cubic CsMgPO4·6H2O: theory against experiment

Volume
- calculated, DFT-r2SCAN: 10.06 Å³/atom
- lab: 10.09 Å³/atom (295 K, diffraction)